[DFT-PBEsol] rutile titanium(IV) oxide, (001) slab, 4.5 Å thick film (remark: doubtful: it includes the strain energy of another functional's geometry): surface energy = 2.10 J/m2; vs experiment: TiO2 (rutile, P42/mnm): mean surface energy 2.2 J/m² (surface enthalpy)
[DFT-PBEsol] TiNiSi4 in R-3m: density of states within about 0.4 eV of the Fermi level = 0.344 states/eV per atom
[DFT-PBEsol] Cu3Ti-type Cu3Sn: volume = 13.8 Å³/atom; vs experiment: volume 14.05 Å³/atom (diffraction)
[DFT-PBEsol] Hg5S2Se2Te in Imm2, (100) surface, 6.5 Å film: mean distance to the nearest neighbour = 2.580 Å, distance between the film's outermost nuclei = 5.007 Å, shortest distance between two atoms = 2.494 Å
[DFT-PBE] ordered PbSnS1.5Se0.5 in P1, neutral S on the Se site, 32-atom supercell, referenced to the pure elements (remark: doubtful: it includes the strain energy of another functional's geometry): defect formation energy = -0.15 eV
[MACE-MPA-0 (machine-learned potential)] YTiGe in P4/nmm, (100) slab, 10.0 Å thick film: surface energy = 1.46 J/m2
[MACE-MPA-0 (machine-learned potential)] MoPb2 in P6_422, (0001) slab, 12.6 Å thick film (remark: doubtful: the cell's symmetry or starting geometry may have kept it from a lower structure): surface energy = 0.44 J/m2
[PW91] ordered Sc0.5In0.5N in P4/mmm: volume = 12.3 Å³/atom
[DFT (r2SCAN)] ordered Mg1.5Zn0.5Si0.5Ge0.5O4 in P3m1, neutral vacancy on the O sublattice (site 3 of 4), 28-atom supercell, referenced to the pure elements (remark: doubtful): defect formation energy = 6.59 eV
[DFT-PBEsol] FePt, (110) film, about 8 Å thick, with Co for the outermost Fe: density of states within about 0.2 eV of the Fermi level = 1.096 states/eV per atom, spin polarisation near the Fermi level = -52.85 %, largest spin moment on one atom = 2.984 μB
[vdW-DF] Be2YTaSi2 in P-3m1, neutral Be self-interstitial, 24-atom supercell: density of states within about 0.4 eV of the Fermi level = 0.262 states/eV per atom
[DFT-PBEsol] L12 Ni3Fe in Pm-3m, (111) slab, 6.0 Å thick film: work function = 5.16 eV
[r2SCAN0] lithium chromite in C2/m: calculated widest gap near the Fermi level = 6.388 eV, calculated gap between filled and empty levels = 6.388 eV, largest spin moment on one atom = 2.481 μB; vs experiment: LiCrO2 (R-3m): ordered moment 2.68 μB (for Cr, neutron diffraction)
[r2SCAN+D3(BJ)] cadmium(II) telluride: bulk modulus = 42 GPa; vs experiment: bulk modulus 42.4 GPa (zincblende)
[optB88-vdW] RbPb2AsBr2 in P-6m2, (11-20) slab, 4.3 Å thick film: calculated smallest direct gap = 1.464 eV
[DFT (r2SCAN)] chalcopyrite MgSnAs2 in I-42d: lattice constant a = 6.124 Å, lattice constant c = 11.80 Å